- HfTa3Cr4 intermetallic (space group P4/mmm): r²SCAN V/N 15.0 A^3/atom
- Cu4Mg2SiGeS6Se2 (space group Cm), pressure: 10 GPa: GGA-PBEsol V/N 17.5 A^3/atom
- C4S6 (space group P21/c): PET-OMAD-S+D3(BJ) (machine-learned potential) V/N 16.3 A^3/atom
- CdZnCs4Sb2H2 (space group Pm), uniaxial strain ε = -0.5% along [001]: r²SCAN V/N 37.5 A^3/atom
- CaSrNI (space group R3m): GGA-PBEsol V/N 24.1 A^3/atom
- C3H9ClSn (space group P21/m), pressure: 1 GPa: HSE06+D3 V/N 10.9 A^3/atom
- hafnium tantalum telluride (HfTa2Te6) (space group C2/m), pressure: 1 GPa: r2SCAN+D3(BJ) V/N 27.2 A^3/atom
- Ga2SbBi (space group P-4m2): LC-ωPBE V/N 28.0 A^3/atom
- cobalt nickel silicide (Co2NiSi2) (space group P3m1): GGA-PBEsol V/N 12.3 A^3/atom
- HfZr2TiO8 (space group C222), +3% biaxial strain in the (010) plane: GGA-PBEsol V/N 13.7 A^3/atom
- Al5In2P3As4 (space group R3m), pressure: 4 GPa: r²SCAN V/N 22.2 A^3/atom
- TiBr2Cl (space group Amm2), +1% equibiaxial strain in (100): HSE06+D3 V/N 28.9 A^3/atom
- MnIr2Sn intermetallic (space group Fm-3m): MACE-MPA-0 (machine-learned potential) V/N 15.7 A^3/atom
- MnFe8Pd3 intermetallic (space group Pmmm): MS1 V/N 12.9 A^3/atom
- manganese diboride (space group P6/mmm): DFT-LDA V/N 7.2 A^3/atom [experiment: volume = 7.93 Å³/atom (diffraction)]
- Ru4Co5 intermetallic (space group I4/mmm): HSE V/N 12.6 A^3/atom